CeVO4 (P21/c): calculated and measured properties

Volume
- measured: 13.61 Å³/atom (diffraction)
- calculated, r²SCAN: 11.95 Å³/atom